DFT results

compound	symmetry	functional	remark	average volume per atom [Å^3/atom]	measured
Ge1 Mg2 O6 Ti1	R3	PBE	-	10	-
Al1 Ga1 Hg1 Te4	C2	SevenNet-0 (machine-learned potential)	-	34	-
MoAlB MAB phase	-	PBEsol	-	11	volume = 11.61 Å³/atom (diffraction)
BiSbTe3	Cm	PET-OMAD-S+D3(BJ) (machine-learned potential)	-	31	-
Co6 Nb1 Ti1	P4/mmm	RPBE	-	12	-
Be1 P2 Si1	R3m	PBEsol	-	17	-
Mo1 Si6 W2	C222	PBEsol	-	13	-
Ba2 Bi1 Nb1 O6	I4/m	optB88-vdW	-	16	-
La2LuScO6	P3m1	SevenNet-0 (machine-learned potential)	-	14	-
diamond cubic elemental silicon	Fd-3m	rVV10	-	21	volume = 20.02 Å³/atom (diffraction)
Fe2Ni2Tl2Te3S	C2	PET-OMat-S (machine-learned potential)	not the ground state	23	-
As1 Ga1 Se2 Te1	Cm	rev-vdW-DF2	-	24	-
Ge2 Hf3 N8 Si1	Pm	PBEsol	-	14	-
Co1 Fe1	R-3m	PET-OMat-S (machine-learned potential)	-	11	Co1 Fe1 (Pm-3m): volume = 11.66 Å³/atom (diffraction)
Hf1 O10 Sc3 Y1 Zr1	Cm	r2SCAN	-	14	-
C1 Si1 W2	P-6m2	SevenNet-0 (machine-learned potential)	-	13	-
S1 Se1 W1	R3m	PBE+D3(BJ)	-	18	-
Ge1 Ni1 Pd1 Si1	Pmm2	PBE	-	14	-
Cs2Mg2Br2ClI3	Pm	PBEsol	-	36	-
HfZrO4	I-4m2	PBE	-	14	-
ordered ZnSe0.5S0.5	P-4m2	r2SCAN	-	21	-
GaTaC2	R3m	PET-MAD-S 1.6 (machine-learned potential)	-	13	-
ordered BaHf0.5Zr0.5O3	P4/mmm	PBE	-	15	-
Ge1 N2 O1 Si1	P21	SevenNet-l3i5 (machine-learned potential)	-	13	-
beta-NaFeO2-type lithium gallium sulfide	-	PBEsol	-	20	volume = 20.01 Å³/atom (diffraction)
zinc telluride	F-43m	bond-order (force field)	-	27	volume = 28.22 Å³/atom (diffraction)
B1 Co1 Re1	Pnma	PBEsol	-	10	volume = 9.94 Å³/atom (diffraction)
Hg1 Mg5 S4 Se2	Cm	r2SCAN	-	24	-
ordered GaAs0.75P0.25	P-43m	GFN1-xTB (tight binding)	-	24	-
Co2 Ni1 Ru1 Si8	Pmmm	PET-OMat-S (machine-learned potential)	-	14	-
W3Re	R-3m	EAM (force field)	-	15	-
Al1 Ga2 Sb3	Imm2	r2SCAN	-	29	-